PBE+D3(BJ) gives a sheet of alpha-gallium germanium telluride (2 layers) a conduction band minimum below the vacuum level of 4.14 eV. HSE06@PBE predicts that a sheet of germanium monoxide [P4/nmm] (5 layers) has a conduction band minimum below the vacuum level of 3.59 eV. DFT-PBE predicts that the (110) surface of BeTe [F-43m] (5.9 Å film) has a conduction band minimum below the vacuum level of 4.29 eV. PW91 predicts that the (11-20) surface of HgZnSSe [P3m1] (4.0 Å film) has a conduction band minimum below the vacuum level of 3.82 eV. PBE0@PBE gives a sheet of InGaSSe [R3m] (1 layer) a conduction band minimum below the vacuum level of 3.88 eV. DFT-HSE06 gives the (001) surface plane of In2WO6 [P42/mnm] (14.5 Å film) a conduction band minimum below the vacuum level of 2.95 eV. HSE06@PBE gives a (110) film of indium nitride (about 11 Å thick) a conduction band minimum below the vacuum level of 5.05 eV. rev-vdW-DF2 predicts that a sheet of GeSb2Se2Te2 [R3m] (1 layer) (remark: doubtful) has a conduction band minimum below the vacuum level of 4.99 eV. PBE+D3(BJ) gives the (11-20) surface of GaAlNAs [P3m1] (7.2 Å film) a conduction band minimum below the vacuum level of 4.53 eV. rVV10 gives the (11-20) surface plane of ordered Cd0.5Hg0.5Te [R3m] (9.2 Å film) a conduction band minimum below the vacuum level of 4.25 eV. BLYP gives the (001) surface plane of indium(I) iodide [Cmcm] (14.1 Å film) a conduction band minimum below the vacuum level of 3.26 eV. DFT-PBEsol gives the (11-20) surface plane of In2CTe [R3m] (3.9 Å film) a conduction band minimum below the vacuum level of 3.92 eV. DFT (LDA) gives the (0001) surface plane of ilmenite-type zinc metastannate (19.1 Å film) a conduction band minimum below the vacuum level of 5.75 eV. AM05 gives the (11-20) surface plane of ordered AlP0.4As0.6 [R3m] (4.0 Å film) a conduction band minimum below the vacuum level of 3.56 eV. DFT-PBE predicts that the (100) surface plane of BaBiO2Cl [Cmcm] (5.8 Å film) has a conduction band minimum below the vacuum level of 3.55 eV. DFT-PBEsol predicts that the (11-20) surface plane of wurtzite aluminum arsenide [P63mc] (4.0 Å film) has a conduction band minimum below the vacuum level of 3.76 eV. Measurements on AlAs (F-43m) find an electron affinity of 3.5 eV (300 K). PBEsol+D3(BJ) predicts that the (110) surface plane of tetragonal silicon disulfide (10.0 Å film) has a conduction band minimum below the vacuum level of 4.33 eV. DFT-PBEsol predicts that the (010) surface plane of In3AsSb2 [Imm2] (13.5 Å film) has a conduction band minimum below the vacuum level of 4.30 eV. PBE+rVV10L gives the (001) surface plane of scheelite-type zirconium silicate (13.3 Å film) a conduction band minimum below the vacuum level of 3.44 eV. DFT (LDA) gives a (010) film of zirconia (about 10 Å thick, with S for the outermost O) a conduction band minimum below the vacuum level of 5.13 eV. revPBE predicts that a sheet of ordered InS0.5Se0.5 (remark: doubtful) has a conduction band minimum below the vacuum level of 4.75 eV. DFT-PBE gives a (110) film of ordered Sc0.5Al0.5N (about 8 Å thick ({100} on the underlying cubic axes), with Ga for the outermost Sc) a conduction band minimum below the vacuum level of 3.59 eV. RPBE predicts that Te on the Cl site in a sheet of YLuCl6 (1 in 24) has a conduction band minimum below the vacuum level of 5.51 eV. DFT-PBEsol predicts that the (110) surface plane of NaCl-type sodium bromide (12.6 Å film) has a conduction band minimum below the vacuum level of 2.33 eV. In the lab, NaBr (Fm-3m) shows an electron affinity of 0.4 eV (experimental parameter quoted from the review by Poole et al.). HSE06@PBE predicts that a sheet of CdCl2-type magnesium chloride (1 layer) has a conduction band minimum below the vacuum level of 1.75 eV. DFT-PBEsol gives the (11-20) surface plane of ordered ZnSe0.5Te0.5 [R3m] (6.2 Å film) a conduction band minimum below the vacuum level of 3.79 eV. DFT (LDA) predicts that a sheet of WSSe [R3m] (1 layer) (remark: doubtful) has a conduction band minimum below the vacuum level of 4.19 eV. DFT-PBEsol predicts that the (010) surface of Ga5P2As2Sb [Cm] (6.0 Å film) has a conduction band minimum below the vacuum level of 4.91 eV. RPBE gives a sheet of α-germanium selenide (3 layers) a conduction band minimum below the vacuum level of 3.42 eV. In experiments on GeSe (Pnma), the electron affinity is 4.27 eV (ionisation energy less the band gap). DFT-PBE gives neutral antisite Se on the S sublattice in a sheet of ordered GaSe0.5S0.5 (36-atom cell) (remark: doubtful) a conduction band minimum below the vacuum level of 4.09 eV. DFT-PBEsol gives the (110) surface of rutile TiO2 [P42/mnm] (16.2 Å film) a conduction band minimum below the vacuum level of 5.65 eV. Experimentally, TiO2 (rutile, P42/mnm) has an electron affinity of 3.9 eV (approximate). DFT (LDA) predicts that the (11-20) surface plane of ordered Cd0.5Mg0.5Te [P3m1] (4.6 Å film) has a conduction band minimum below the vacuum level of 3.18 eV.